At the PBE level, V6Ni7Si16 (Fm-3m) shows an E_f of -0.22 eV/atom. At the PET-OMat-S (machine-learned potential) level, Au5Ag6In3 (P3m1) (biaxially strained by -2.25% in the (0001) plane) shows a strain energy Es of 5.470 meV per atom and an average in-plane stress (tensile positive) of -2.026 GPa. At the PET-OMAD-S+D3(BJ) (machine-learned potential) level, LiCl (Pm-3m) shows an E_f of -1.70 eV/atom. Experimentally, LiCl (Fm-3m) has a formation enthalpy of -409 kJ/mol (298 K, thermochemical tables). At the PBEsol level, TaCo3 (R-3m) shows a cell volume per atom of 11.5 Å³/atom. In the lab, TaCo3 (R-3m) shows a volume of 12.21 Å³/atom (diffraction). According to B3LYP, open-framework silicon (Si24) (Cmcm) has a calculated direct band gap of 1.808 eV. Measurements on it find a smallest direct gap of 1.51 eV (single crystal, optical absorption). According to PBEsol, Ba2HfTe4 (I4/mmm) (biaxially strained by +0.8% in the (001) plane) has a strain energy Es of 1.202 meV per atom and an average in-plane stress (tensile positive) of 0.690 GPa. According to rSCAN, NiHgPb4 (I422) has an electronic density of states near the Fermi level (within about 0.2 eV) of 0.471 states/eV per atom. According to revPBE, Ni3Cu5 (P2/m) (biaxially strained by -1.5% in the (010) plane) has a strain energy Es of 4.654 meV per atom and an average in-plane stress (tensile positive) of -4.092 GPa. At the PBE level, Cd3In2SiO8 (Cm) (biaxially strained by -1% in the (100) plane) shows a calculated direct band gap of 0.729 eV. At the MEAM (force field) level, MnFe3 (Pm-3m) (under biaxial strain of +1.5% in the (001) plane, other dimensions fixed) shows a minimum optical phonon frequency ω_min at the Γ point (imaginary modes negative) of 123.0 1/cm. According to LDA, yttrium tantalate (P21) has a calculated direct band gap of 3.257 eV. Experiment gives YTaO4 (C2/c) a band gap of 5.0 eV (transmittance). According to HSE06@PBE, AgCd2AlS4 (Pmn21) (biaxially strained by +1% in the (001) plane) has a calculated direct band gap of 2.592 eV. According to PET-OMat-S (machine-learned potential), Zr4Co4Sb3P (P-43m) has an E_f of -0.77 eV/atom. At the LDA level, an isolated sheet of cobalt(II) chloride shows a minimum optical phonon frequency ω_min at the Γ point (imaginary modes negative) of 161.8 1/cm. According to PBE, Nb4CoSi (P4/mcc) has an E_f of -0.36 eV/atom. At the PET-MAD-S 1.6+D3(BJ) (machine-learned potential) level, AlGa3Sb4 (P-43m) (+1.2% uniaxial strain along [111]) shows a strain energy Es of 1.229 meV per atom and a uniaxial tensile stress (negative in compression) of 1.102 GPa.